First-principles data

Measurements on InP (P63mc) find a band gap of 1.42 eV (nanostructure, 300 K, photoluminescence).
Task: estimate the GGA-PBE result for wurtzite InP (P63mc).
Answer: computed band-gap energy 0.48 eV

Q: What does LDA give for the (11-20) surface plane of Ge3SSeTe (P3m1) (slab thickness = 4.0 Å)?
A: The computed band-gap energy is 0.81 eV.

Task: estimate the r²SCAN result for a (11$\bar{2}$0) slab of BAlSb$_2$ (R3m, #160) (8.1 Å slab).
Answer: computed band-gap energy 0.58 eV

Q: What does PBE+D3(BJ) give for ordered CdS$_{0.5}$Se$_{0.5}$ (P3m1, #156)?
A: The computed band-gap energy is 0.76 eV.

When bulk GaP0.5As0.5 (alloy, F-43m) is measured, the band gap is 2.0 eV (300 K).
Q: What does PBE0@PBE give for a (11$\bar{2}$0) slab of CuPt-ordered GaP$_{0.5}$As$_{0.5}$ (3.9 Å slab)?
A: The computed band-gap energy is 3.03 eV.

Task: estimate the GGA-PBEsol result for a (010) slab of Sn$_2$SiGe$_3$ (Cm, #8) (8.4-Å-thick slab passivated with hydrogen).
Answer: computed band-gap energy 1.02 eV

Q: What does HSE give for Ge$_2$Sb$_2$Se$_3$S$_2$ (Cm, #8) (remark: doubtful: the gap is so narrow that the bands may be crossed or inverted)?
A: The computed band-gap energy is 0.14 eV.

Q: What does HSEsol give for a (001)-oriented film of silica (≈9 Å thick, O → S substitution at the outermost O sites)?
A: The computed band-gap energy is 4.07 eV.

Q: What does r2SCAN+rVV10 give for Ti2Se2STe (P3m1)?
A: The computed band-gap energy is 0.00 eV.

Experiment gives bulk PbSe (Fm-3m) a band gap of 0.28 eV (300 K).
Task: estimate the GGA-PBE result for the (001) surface of rock-salt PbSe (Fm-3m) (9.2 Å film).
Answer: computed band-gap energy 0.83 eV

Q: What does r2SCAN+rVV10 give for PdRu (C2/m, #12)?
A: The computed band-gap energy is 0.00 eV.

Task: estimate the HSE06@PBE result for LaYO3 (P3m1).
Answer: computed band-gap energy 5.94 eV